First-principles data

compound; space group; case; observed; functional; formation energy from the elements [eV atom⁻¹]
MnV2Br6; C2/m, #12; -; -; r²SCAN+U+rVV10; -1.23
CrNb3S6; P6_322, #182; -; -; r²SCAN; -1.32
Ni0.667Co2.333V2O8; Cmce, #64; random alloy; -; r²SCAN+U; -1.91
Sn0.762W0.238S2; P-3m1, #164; random alloy; -; r²SCAN+rVV10; -0.51
Ag2ZnIn2S5; Cm; -; -; r²SCAN; -0.64
KTl2IrBr8; P2/m, #10; -; -; r²SCAN+rVV10; -0.76
Zn3In2Cl8; C2/m, #12; -; -; r²SCAN+rVV10; -1.24
Cu2CdSnTe3S; I-42m, #121; random alloy; -; r²SCAN+rVV10; -0.29
C4H6CdN8S2; P2_1/c, #14; -; -; r²SCAN+rVV10; 0.04
FeB-type YCu; -; -; YCu (Pm-3m): formation enthalpy = -39 kJ/mol; r²SCAN; -0.24
Ta2.25Mo0.75B2; P4/mbm; random alloy; -; r²SCAN; -0.69
Ag2PdBr5; Cmcm, #63; -; -; r²SCAN+rVV10; -0.37
YTi0.625V0.375O3; Pnma; random alloy; -; r²SCAN+U; -3.48
Mg0.875Zn0.125SiN2; Pna21; random alloy; -; r²SCAN; -1.32
Nb7B4C4; Immm; -; -; r²SCAN; -0.76
double perovskite La2ZnIrO6; -; -; -; r²SCAN; -2.48
silver cobaltite; P6_3/mmc, #194; -; -; r²SCAN; -1.00
CaGaN; P4/nmm, #129; -; -; r²SCAN; -0.86
Ta6C3N; R3, #146; -; -; r²SCAN; -0.76
InVI4; C2/m, #12; -; -; r²SCAN+U+rVV10; -0.63
Pb0.867Zn0.133Se; Fm-3m, #225; random alloy; -; r²SCAN+rVV10; -0.63
Gd0.5Sc0.5AlO3; Pnma; random alloy; -; r²SCAN; -3.54
Mn0.25Fe0.75Sn2; I4/mcm, #140; random alloy; -; r²SCAN; 0.10
CsLiCN2; P2/c; -; -; r²SCAN; -0.61
LaCu0.5Rh1.5Si2; I4/mmm, #139; random alloy; -; r²SCAN; -0.97
BaMgAgGe2; I4/mmm; random alloy; -; r²SCAN; -0.47
M'-YTaO4; P2/c; -; formation enthalpy = -2067 kJ/mol (M' monoclinic, powder, 298 K, oxide melt solution calorimetry with literature oxide enthalpies); r²SCAN; -3.56
Sc1.3In0.7Si2O7; C2/m, #12; random alloy; -; r²SCAN; -3.11
barium monoferrite; Cmc2_1, #36; -; -; r²SCAN+U; -2.17
double perovskite La2CoPtO6; -; -; -; r²SCAN+U; -2.47
MoCrB; I4/mcm; random alloy; -; r²SCAN; -0.21
Y6W0.25Te0.75O12; R-3, #148; random alloy; -; r²SCAN; -3.46